Within DFT (PBE), monoclinic GeSiN₂O [Cc] (+1.5% biaxial strain in the (001) plane) is found to have a lattice constant a of 9.349 angstrom, a b of 5.770 angstrom, a cell length c of 5.012 angstrom, a crystallographic density Dx of 3.556 g/cm^3, a mean nearest-neighbour distance of 1.713 angstrom and a shortest bond length from O to its first coordination sphere of 1.643 angstrom.
Within DFT (PBE), double perovskite TiLa₂MgO₆ (+1.5% biaxial strain in the (001) plane) is found to have a lattice constant a of 5.663 angstrom, a b of 5.737 angstrom, a cell length c of 9.657 angstrom, a crystallographic density Dx of 5.823 g/cm^3, a mean nearest-neighbour distance of 2.083 angstrom and a shortest bond length from Ti to its first coordination sphere of 1.971 angstrom. When TiLa2MgO6 (P21/c) is measured, a = 5.564 Å (powder XRD, on the paper's own axes).
Within DFT (PBE), h-BN-type magnesium oxide (+0.75% uniaxial strain along [0001]) is found to have a lattice constant a of 3.510 angstrom, a cell length c of 4.262 angstrom, a crystallographic density Dx of 2.943 g/cm^3, a mean nearest-neighbour distance of 2.027 angstrom, a shortest bond length from Mg to its first coordination sphere of 2.027 angstrom and a maximum distance from Mg to its first-shell neighbors of 2.131 angstrom. Experiment gives unstrained MgO (Fm-3m) a density of 3.5 g/cm³ (pore-free).
Within DFT (PBE), monoclinic AlGaN₂O₈ [C2] (-1.6% biaxial strain in the (001) plane) is found to have a lattice constant a of 6.134 angstrom, a b of 6.353 angstrom, a cell length c of 6.699 angstrom, a crystallographic density Dx of 3.215 g/cm^3, a mean nearest-neighbour distance of 1.457 angstrom and a shortest bond length from Ga to its first coordination sphere of 1.872 angstrom.
Within DFT (PBEsol), NbMo2CrN4 [P2/m] (+1.5% uniaxial strain along [100]) is found to have a lattice constant a of 4.943 angstrom, a b of 2.815 angstrom, a cell length c of 5.538 angstrom, a crystallographic density Dx of 8.465 g/cm^3, a mean nearest-neighbour distance of 2.118 angstrom and a shortest bond length from Mo to its first coordination sphere of 2.128 angstrom.
Within DFT (PBE), CrB-type vanadium monoboride (-0.75% biaxial strain in the (001) plane) is found to have a lattice constant a of 3.023 angstrom, a b of 7.976 angstrom, a cell length c of 2.975 angstrom, a crystallographic density Dx of 5.719 g/cm^3, a mean nearest-neighbour distance of 2.008 angstrom and a shortest bond length from V to its first coordination sphere of 2.227 angstrom. In experiments on VB (Cmcm), a = 3.1, b = 8.17, c = 2.98 Å (diffraction, on the paper's own axes). In experiments on unstrained VB (CrB type, Cmcm), the density is 5.44 g/cm³ (pycnometry).
InGaSeTe [R3m] (-2.4% biaxial strain in the (0001) plane) was studied in PBE+D3(BJ), where its lattice constant a equals 3.962 angstrom, its cell length c equals 25.26 angstrom, its crystallographic density Dx equals 5.674 g/cm^3, its mean nearest-neighbour distance equals 2.631 angstrom, its shortest bond length from Ga to its first coordination sphere equals 2.614 angstrom and its maximum distance from Ga to its first-shell neighbors equals 2.648 angstrom.
tetragonal ordered Zr₀.₅Ti₀.₅N [P4/mmm] was studied in DFT (PBE), where its lattice constant a equals 3.147 angstrom, its cell length c equals 4.429 angstrom, its crystallographic density Dx equals 6.326 g/cm^3, its mean nearest-neighbour distance equals 2.215 angstrom, its shortest bond length from Ti to its first coordination sphere equals 2.215 angstrom and its maximum distance from Ti to its first-shell neighbors equals 2.225 angstrom.
orthorhombic BiZn [Pbca] (+4.5% biaxial strain in the (001) plane) was studied in DFT (PBEsol), where its lattice constant a equals 6.666 angstrom, its b equals 8.304 angstrom, its cell length c equals 7.924 angstrom, its crystallographic density Dx equals 8.310 g/cm^3, its mean nearest-neighbour distance equals 2.711 angstrom and its shortest bond length from Bi to its first coordination sphere equals 2.767 angstrom.
Within DFT (PBE), Hf3ZrO8 [Amm2] (-0.8% biaxial strain in the (001) plane) is found to have a lattice constant a of 3.569 angstrom, a b of 7.135 angstrom, a cell length c of 10.52 angstrom, a crystallographic density Dx of 9.356 g/cm^3, a mean nearest-neighbour distance of 2.058 angstrom and a shortest bond length from O to its first coordination sphere of 2.054 angstrom.
Within DFT (PBEsol), AuAlGe2O6 [Pmm2] (at 5 GPa) is found to have a lattice constant a of 3.268 angstrom, a b of 9.000 angstrom, a cell length c of 3.605 angstrom, a crystallographic density Dx of 7.285 g/cm^3, a mean nearest-neighbour distance of 1.881 angstrom and an average distance from the Ge site to its 5 nearest neighbors of 1.881 angstrom.
monoclinic MnSrLiF₆ [Cc] was studied in PBE+U, where its lattice constant a equals 5.189 angstrom, its b equals 9.326 angstrom, its cell length c equals 10.55 angstrom and its lattice angle β of the conventional cell equals 91.10 deg.
monoclinic Pd₂Pt₂GeSi₃ [Pm] was studied in DFT (PBEsol), where its lattice constant a equals 5.612 angstrom, its b equals 3.561 angstrom, its cell length c equals 6.028 angstrom, its crystallographic density Dx equals 10.47 g/cm^3, its mean nearest-neighbour distance equals 2.438 angstrom and its lattice angle β of the conventional cell equals 90.03 deg.
rhombohedral InCdHg₄Sr₂ [R3̄m] (+1.6% uniaxial strain along [1-100]) was studied in DFT (PBEsol), where its lattice constant a equals 5.275 angstrom, its cell length c equals 25.61 angstrom, its crystallographic density Dx equals 9.837 g/cm^3, its mean nearest-neighbour distance equals 3.169 angstrom, its shortest bond length from In to its first coordination sphere equals 3.204 angstrom and its maximum distance from In to its first-shell neighbors equals 3.732 angstrom.
A 2D slab of ordered W₀.₅Mo₀.₅Te₂ was studied in DFT (PBE), where its lattice constant a equals 3.556 angstrom, its b equals 6.160 angstrom, its mean nearest-neighbour distance equals 2.737 angstrom and its thickness between the outermost atoms equals 3.624 angstrom.
Within DFT (PBEsol), cubic aluminum antimonide (AlSb) [F4̄3m] (+1% biaxial strain in the (111) plane) is found to have a lattice constant a of 6.198 angstrom, a crystallographic density Dx of 4.150 g/cm^3, a mean nearest-neighbour distance of 2.673 angstrom, a shortest bond length from Sb to its first coordination sphere of 2.673 angstrom, a maximum distance from Sb to its first-shell neighbors of 2.688 angstrom and a (111) out-of-plane strain of -0.561 %. In the lab, unstrained AlSb (F-43m) shows a density of 4.18 g/cm³ (solid at its melting point). In the lab, unstrained AlSb (zincblende, F-43m) shows a = 6.14 Å (298 K).
Within DFT (PBE), monoclinic VTaO₅ [Pm] (at 15 GPa) is found to have a lattice constant a of 3.681 angstrom, a b of 3.524 angstrom, a cell length c of 6.012 angstrom, a crystallographic density Dx of 6.642 g/cm^3, a mean nearest-neighbour distance of 1.817 angstrom and a shortest bond length from V to its first coordination sphere of 1.684 angstrom.
tetragonal HfAl₂MgO₆ [P4/mmm] (at 6 GPa) was studied in DFT (PBE), where its lattice constant a equals 3.591 angstrom, its cell length c equals 7.300 angstrom, its crystallographic density Dx equals 6.221 g/cm^3, its mean nearest-neighbour distance equals 1.946 angstrom and its average distance from the Mg site to its 12 nearest neighbors equals 2.648 angstrom.
Within DFT (PBEsol), tetragonal MgNaKF₄ [I4mm] is found to have a lattice constant a of 3.922 angstrom, a cell length c of 12.51 angstrom, a crystallographic density Dx of 2.802 g/cm^3, a mean nearest-neighbour distance of 2.102 angstrom, a shortest bond length from K to its first coordination sphere of 2.435 angstrom and a maximum distance from K to its first-shell neighbors of 2.779 angstrom.
beta-gallium selenide (at 1 GPa) was studied in PBE+D3(BJ), where its lattice constant a equals 3.746 angstrom, its cell length c equals 15.65 angstrom, its crystallographic density Dx equals 5.192 g/cm^3, its mean nearest-neighbour distance equals 2.449 angstrom, its shortest bond length from Ga to its first coordination sphere equals 2.432 angstrom and its maximum distance from Ga to its first-shell neighbors equals 2.466 angstrom. Experimentally, GaSe (hexagonal, P63/mmc) at ambient pressure has a density of 5.03 g/cm³. Experimentally, GaSe (β (GaS type), P63/mmc) at ambient pressure has a = 3.759 Å (β assignment uncertain).
Within DFT (PBE), orthorhombic PbHg₂MgO₄ [Pmmm] (at 3 GPa) is found to have a lattice constant a of 3.308 angstrom, a b of 4.931 angstrom, a cell length c of 6.939 angstrom, a crystallographic density Dx of 10.22 g/cm^3, a mean nearest-neighbour distance of 2.311 angstrom and an average distance from the Pb site to its 6 nearest neighbors of 2.579 angstrom.
Within DFT (PBEsol), hexagonal silica (SiO₂) [P6₅22] (+0.75% uniaxial strain along [0001]) is found to have a lattice constant a of 7.314 angstrom, a cell length c of 7.101 angstrom, a crystallographic density Dx of 1.820 g/cm^3, a mean nearest-neighbour distance of 1.612 angstrom, a shortest bond length from O to its first coordination sphere of 1.612 angstrom and a maximum distance from O to its first-shell neighbors of 1.613 angstrom. As measured, unstrained SiO2 (hexagonal quartz-like) has a density of 2.65 g/cm³.
tetragonal ordered Hf₀.₅Zr₀.₅N [P4mm] (+1% biaxial strain in the (001) plane) was studied in DFT (PBEsol), where its lattice constant a equals 3.224 angstrom, its cell length c equals 13.56 angstrom, its crystallographic density Dx equals 10.52 g/cm^3, its mean nearest-neighbour distance equals 2.247 angstrom, its shortest bond length from Zr to its first coordination sphere equals 2.276 angstrom and its maximum distance from Zr to its first-shell neighbors equals 2.301 angstrom.
rhombohedral Ni₃SO₆ [R3] was studied in DFT (PBE) (remark: not the ground state), where its lattice constant a equals 4.951 angstrom, its cell length c equals 13.45 angstrom, its crystallographic density Dx equals 5.307 g/cm^3, its mean nearest-neighbour distance equals 1.806 angstrom, its shortest bond length from S to its first coordination sphere equals 1.638 angstrom and its maximum distance from S to its first-shell neighbors equals 1.846 angstrom.
orthorhombic CuAuO [Cmme] was studied in DFT (LDA), where its lattice constant a equals 6.022 angstrom, its cell length c equals 4.174 angstrom, its crystallographic density Dx equals 10.68 g/cm^3, its mean nearest-neighbour distance equals 1.882 angstrom and its shortest bond length from O to its first coordination sphere equals 1.812 angstrom.
Within DFT (PBE), hexagonal Ge₅C [P6̄2m] (+1% biaxial strain in the (0001) plane) is found to have a lattice constant a of 6.656 angstrom, a cell length c of 6.128 angstrom, a crystallographic density Dx of 5.299 g/cm^3, a mean nearest-neighbour distance of 2.125 angstrom, a shortest bond length from Ge to its first coordination sphere of 2.083 angstrom and a maximum distance from Ge to its first-shell neighbors of 2.511 angstrom.
monoclinic MgNaBO₃ [C2/c] was studied in DFT (PBEsol), where its lattice constant a equals 5.005 angstrom, its b equals 8.817 angstrom, its cell length c equals 5.510 angstrom, its crystallographic density Dx equals 2.947 g/cm^3, its mean nearest-neighbour distance equals 1.685 angstrom and its lattice angle β of the conventional cell equals 100.4 deg. As measured, it has a = 5.013, b = 8.801, c = 5.528 Å (295 K, powder X-ray diffraction, on the paper's own axes).
monoclinic ordered SnS₁.₂₅Se₀.₇₅ [Cm] was studied in DFT (PBEsol), where its lattice constant a equals 12.83 angstrom, its b equals 7.414 angstrom, its cell length c equals 7.464 angstrom, its crystallographic density Dx equals 4.973 g/cm^3, its mean nearest-neighbour distance equals 2.605 angstrom and its lattice angle β of the conventional cell equals 124.9 deg.
Within PBE+U, orthorhombic FeGd₂B₄ [Ibam] is found to have a lattice constant a of 7.859 angstrom, a b of 10.70 angstrom and a cell length c of 5.176 angstrom.
trigonal MoSSe [P3̄m1] was studied in PBE+D3(BJ), where its lattice constant a equals 3.212 angstrom, its cell length c equals 12.41 angstrom, its crystallographic density Dx equals 6.200 g/cm^3, its mean nearest-neighbour distance equals 2.444 angstrom, its shortest bond length from Mo to its first coordination sphere equals 2.405 angstrom and its maximum distance from Mo to its first-shell neighbors equals 2.523 angstrom.
tetragonal SnHfPb₂O₆ [P4mm] (at 10 GPa) was studied in DFT (PBE), where its lattice constant a equals 4.070 angstrom, its crystallographic density Dx equals 9.928 g/cm^3, its mean nearest-neighbour distance equals 2.131 angstrom and its average distance from the Sn site to its 6 nearest neighbors equals 2.040 angstrom.
Within DFT (PBEsol), orthorhombic TaTi₂HfSi₄ [Pmmm] (at 16 GPa) is found to have a lattice constant a of 3.551 angstrom, a b of 4.232 angstrom, a cell length c of 7.427 angstrom, a crystallographic density Dx of 8.444 g/cm^3 and a mean nearest-neighbour distance of 2.540 angstrom.